First-principles data

geikielite (MgTiO3) (space group R-3) by GW (G0W0@r2SCAN) → calculated band gap 6.0 eV; vs observed: band gap 3.7 eV (298 K)
Ca₆MoO₈ (space group Fm-3m) by HSE06 → calculated band gap 1.8 eV
beta-sodium metagallate by TASK → calculated band gap 5.1 eV
spinel CuInSnS₄ (space group Imma) by HSE06 → calculated band gap 1.3 eV; vs observed: CuInSnS4 (alloy, Fd-3m): band gap 1.58 eV (80 K, photoluminescence)